Computed values

compound, symmetry, observed, functional, remark, calculated band gap [eV]
ZnBe3Te4, "P-43m, #215", -, DFT-r2SCAN, -, 2.26
cubic Rb2Se, -, -, DFT-HSE06, -, 2.66
Ra2Nb2O7, "Cmcm, #63", -, DFT-HSE06, -, 3.97
Ba16Hf7TiO32, P4/mmm, -, PBE0, -, 5.05
SrCu4Zn8, "I4/mmm, #139", -, r2SCAN+rVV10, -, 0.00
Ca3Cu2Pb2P4, R-3m, -, vdW-DF3-opt2, -, 0.00
Mg2SiO4, "R-3, #148", "Mg2SiO4 (forsterite, Pnma): band gap 8.7 eV (300 K, normal-incidence specular reflectance)", DFT-HSE06, -, 6.04
NiS2O6F2, "P-3, #147", -, r2SCAN+U, -, 4.56
La8GaAl7O24, R-3, -, DFT-HSE06, -, 5.57
YInSe3, "R3m, #160", -, G0W0 with spin-orbit coupling, -, 1.72
ordered Ba0.0625Ca0.9375GeO3, "Cm, #8", -, r2SCANh, -, 3.53
P4O9, R-3c, -, an optimally tuned hybrid, -, 9.12
ScTaO4, C2/m, -, DFT-HSE06, -, 5.70
TmBiTe3, "P2_1/m, #11", -, r2SCAN+D4, 4f levels left out, 1.26
pseudobrookite-type Al2TiO5, -, -, evGW0, -, 6.33
BiCd4O(BO3)3, "Cm, #8", -, r2SCAN+rVV10, -, 2.71
ordered Mg0.5Cd0.5SiAs2, "I-4, #82", -, DFT-HSE06, -, 1.87
KNaMg2Si4O10F2, C2, -, DFT-HSE06, -, 7.33
UPt8, I4/mmm, -, r2SCAN+rVV10, -, 0.00
LiTl3O2, "C2/m, #12", -, DFT-HSE06, -, 1.17
RbBa4Sb3O, "I4/mcm, #140", -, G0W0 with spin-orbit coupling, -, 1.94
OsZn15Sn16As24N8, "P1, #1", -, DFT-HSE06, -, 0.27
tetragonal Cu2CdGeSe4, -, "optical gap 1.2 eV (taken as a direct gap, at 300 K, from a Tauc plot of absorption, on a single crystal)", r2SCAN+rVV10, -, 0.17
Cs8Cd7In8WF48, Cm, -, DFT-HSE06, -, 0.00
Ca2Ni6SiC, "R-3m, #166", -, DFT-r2SCAN, -, 0.00
Sr24NbW7O48, "P-1, #2", -, r2SCANh, -, 0.76
SrW31, "Fm-3m, #225", -, DFT-r2SCAN, -, 0.00
BaYCl5, C2/c, -, DFT-HSE06, -, 5.40
Cu2GaAlSe4, P2221, "CuAl0.5Ga0.5Se2 (alloy): band gap 2.21 eV (single crystal, 10 K, from A exciton series, wavelength-modulated reflectivity)", DFT-HSE06, -, 1.75
NaSmO2, "R-3m, #166", -, DFT-HSE06, 4f levels left out, 5.67
CaDy2Te4, "C2/m, #12", -, DFT-HSE06, 4f levels left out, 1.58
alpha-AlPO4, -, AlPO4 (phase not stated): optical gap 8.1 eV, r2SCAN+rVV10, -, 6.53